[DFT-r2SCAN] NaCdSb [P-43m]: formation enthalpy = -0.41 eV/atom
[Boltzmann equation in the hybrid HSE06] ZnMnGa4S8 [P-4]: wave-like tunneling fraction of κL at 300 K from the Boltzmann transport equation with HSE06 = 0.87 %, avg. phonon linewidth/frequency (300 K, BTE, HSE06) = 0.95 %
[DFT-HSE06] ZnHgMg2Sb4 [Pc, #7]: theoretical band gap Eg = 0.70 eV
[DFT-HSE06] CaTl2S2 [R-3m, #166]: HSE06 conduction-band complexity factor = 3.8, HSE06 conduction-band effective mass in the light-mass direction = 0.92 m_0, effective mass m* of electrons along the axis of largest mass from the HSE06 hybrid functional = 1.22 m_0, minimum same-k energy spacing from the lowest conduction band to the next near the conduction band minimum in HSE06 = 0.63 eV, assured electron complexity factor (HSE06) = 3.8, assured electron DOS mass mde calculated with the HSE06 hybrid functional = 2.44 m_0
[phonons alone in r2SCAN, at 300 K] Be5Ti4Si3 [Pmn21, #31]: conduction-electron mean free path at 300 K calculated with r2SCAN plus any correction for spin-orbit interaction = 6.3 nm, resistivity due to electron-phonon scattering at 300 K = 27.56 μΩ-cm
[DFT-r2SCAN] AlVTiN [P63mc, #186]: density ρ = 4.70 g/cc, crystal binding energy relative to isolated atoms = 5.52 eV/atom, DOS at the Fermi level = 0.30 per eV per atom
[Boltzmann equation in PET-MAD, on a structure that the potential relaxed and DFT didn't] CuTlO [I-4, #82], temperature: 300: average phonon broadening relative to mode frequency at 300 K from the BTE with a machine-learning force field = 10.14 %
[r2SCAN+U] Li4WO5 [P-1]: density ρ = 5.46 g/cc, energy relative to competing phases = -48 meV per atom
[r2SCAN+rVV10] (001) tetragonal beta-Bi2O3 surface: surface energy γ = 0.58 J/m2
[r2SCAN+rVV10] Mg3Tl2Te4 [P-3m1, #164]: density ρ = 5.45 g/cc, energy relative to competing phases = 49 meV per atom, crystal binding energy relative to isolated atoms = 2.99 eV/atom
[DFT-r2SCAN] HfSnO4 [Cmmm], (110) surface: surface energy γ = 1.45 J/m2
[DFT-r2SCAN] hexagonal CdTe, temperature: 300: κL along c at 300 K (r2SCAN-BTE) = 5.09 W m-1 K-1 [measured: CdTe (F-43m): thermal conductivity = 7.5 W/(m K) (300 K)]
[DFT-r2SCAN] Re6Cu4Te3S8 [R-3c, #167]: formation enthalpy = -0.42 eV/atom
[Eliashberg theory (on r2SCAN's linear response, with PBEsol's spin-orbit correction)] Au2InSb [P-6m2], spin-orbit: if heavy: ξ0 (clean limit, r2SCAN + any SOC correction) = 1260 nm, electron–phonon coupling constant times mean square phonon energy (r2SCAN, including any spin–orbit correction) = 43 meV²
[r2SCAN+U] CuDy2KO4 [P-3m1, #164]: density ρ = 6.52 g/cc, energy relative to competing phases = 31 meV per atom
[DFT-r2SCAN] chalcopyrite ZnGeN2: mean atomic volume = 11.3 A^3/atom [measured: ZnGeN2 (Pna21): volume = 11.40 Å³/atom (diffraction)]
[DFT-PBEsol] NbNaO3 [Pc, #7]: electronic contribution to the dielectric constant = 5.47, frequency of the lowest Γ-point optical mode = 63 cm⁻¹, highest zone-centre vibrational frequency including the LO shift = 903 cm⁻¹, average frequency ω_avg of the polar lattice vibrations = 97 cm⁻¹
[r2SCAN's bands fitted to HSE06's (with spin-orbit coupling)] ZnCd2MgSb4 [Pc, #7], temperature: 600, bands: hse06, carriers: electrons, doping: 19: bandgap of the input band structure (HSE06 with SOC) = 0.53 eV
[DFT-r2SCAN] Pd2BeS3 [C2/m, #12]: mean atomic volume = 18.6 A^3/atom
[DFT-HSE06] SiTe2O8 [P-1, #2], temperature: 300: κL along the highest-κL direction (BTE, HSE06, 300 K) = 26.89 W m-1 K-1, average lattice thermal conductivity without isotope scattering at 300 K from the Boltzmann transport equation using HSE06 = 22.65 W m-1 K-1, four-phonon scattering fraction for heat-carrying phonons at 300 K (BTE, HSE06) = 4.3 %, phonon mean free path at 50% cumulative lattice thermal conductivity at 300 K (BTE, HSE06) = 95.5 nm
[DFT-r2SCAN] (10-10) Th3Pd5-type Y3Si5 surface: surface energy γ = 0.91 J/m2
[DFT-HSE06] KNa3Ta4Si8O28 [P1]: theoretical band gap Eg = 5.99 eV
[DFT-r2SCAN] Mn10LiAs4Te4 [P-42m, #111]: bulk modulus K = 20 GPa
[PBE0] TiZnRbOF5 [Imma, #74]: electronic contribution to the dielectric constant = 2.58, frequency of the lowest Γ-point optical mode = -276 cm⁻¹, highest zone-centre vibrational frequency including the LO shift = 897 cm⁻¹
[r2SCAN+U] Sn2FeSbO8 [Cmmm, #65]: highest magnetic moment on any atom = 4.03 Bohr magnetons, μ0M = 0.00 T, min(E_non-FM) − EFM = -15 meV per magnetic atom
[r2SCAN+rVV10] zinc-blende LiF [F-43m, #216]: net spin moment = 0.00 μB per atom
[DFT-r2SCAN] Ga3In3As2P4 [I-42d, #122]: shear modulus = 42 GPa, Young modulus = 105 GPa
[r2SCAN+rVV10] InRbSb4 [C2, #5]: shear modulus = 11 GPa, Young modulus = 26 GPa
[DFT-r2SCAN] Al3Be4Ag2NaO10 [R-3m, #166]: theoretical band gap Eg = 2.64 eV
[phonons alone in r2SCAN, at 300 K] VCr2Si6 [I4/mmm]: r2SCAN electron mean free path at 300 K = 8.5 nm
[DFT-r2SCAN] ZnSrO2 [I-4m2, #119]: bulk modulus K = 122 GPa
[r2SCAN+rVV10] NaK2SbSeS3 [P21, #4] (remark: without LO-TO splitting): highest optical phonon frequency at Γ = 377 cm⁻¹